[PBEsol] tetragonal Ni-Mo-Ag-Cu compound Ni2Mo2AgCu3 [P4mm, no. 99]: volume = 12.7 Å³ per atom
[HSEsol] triclinic C8H8ClNO6 [P-1, no. 2], external pressure of 2 GPa: calculated band gap = 3.42 eV
[rMS-RPBEl] rhombohedral magnesium hafnium bismuth oxide (Mg2HfBiO6) [R3, no. 146]: calculated band gap = 0.00 eV
[r2SCAN] monoclinic scandium vanadium nitride (Sc3VN4) [P2/c, no. 13]: density = 4.667 g/cm³, mean distance to the nearest neighbour = 2.160 Å, lattice constant a = 5.422 Å, lattice constant b = 6.223 Å, lattice constant c = 5.432 Å, β of the conventional cell = 110.1 °
[r2SCAN] tetragonal silver rhenium oxide (AgReO4) [I41cd, no. 110]: bulk modulus = 30 GPa; vs observed: AgReO4 (I41/a): bulk modulus 31 GPa
[HSE06+D3] tetragonal SiS2 [I4/mcm, no. 140]: volume = 28.7 Å³ per atom; vs observed: SiS2 (I-42d): volume 21.34 Å³/atom (diffraction)
[LDA] tetragonal zinc rhodium silicide (ZnRhSi2) [P4/nmm, no. 129], [010] axis strained uniaxially by +3%: volume = 14.1 Å³ per atom
[PBEsol] ZrWCoSi2 [I-4m2], +3% biaxial strain in the (001) plane, other dimensions held: mean distance to the nearest neighbour = 2.510 Å, shortest distance from Zr to its first shell of neighbours = 2.962 Å, longest distance from Zr to its first shell of neighbours = 2.962 Å
[PBEsol] rhombohedral Cd4SnSe2Te3 [R3m, no. 160]: volume = 25.8 Å³ per atom
[HSE06] MnGaSbS [R3m] (remark: not the ground state): magnetic moment = 1.25 μB per atom
[HSE06] orthorhombic Ba2HgSbBi [Cmc21, no. 36], +0.75% equibiaxial strain in (001): calculated band gap = 0.26 eV
[MACE-MPA-0+D3(BJ) (machine-learned potential)] monoclinic BaHfSb2O8 [C2/m, no. 12], +1.5% equibiaxial strain in (001): energy relative to the unstrained cell = 2.283 meV/atom, mean in-plane stress, positive in tension = 1.374 GPa
[PET-OMAD-S (machine-learned potential)] triclinic Si4CSn2Ge [P1, no. 1], ordering with Cm symmetry, 33% of pairs unlike: volume = 20.1 Å³ per atom
[PBEsol] Ta4ReWMnV [Pmm2]: volume = 15.5 Å³ per atom
[PET-OMat-S (machine-learned potential)] cubic Ru-Bi compound RuBi2 [Fm-3m, no. 225] (remark: without LO-TO splitting): highest zone-center phonon = 132 cm⁻¹
[r2SCAN] rhombohedral KBe2BO3F2 [R-3c, no. 167], +2.25% [11-20]/[0001] shear strain: mean distance to the nearest neighbour = 1.588 Å, shortest distance from B to its first shell of neighbours = 1.370 Å, longest distance from B to its first shell of neighbours = 1.372 Å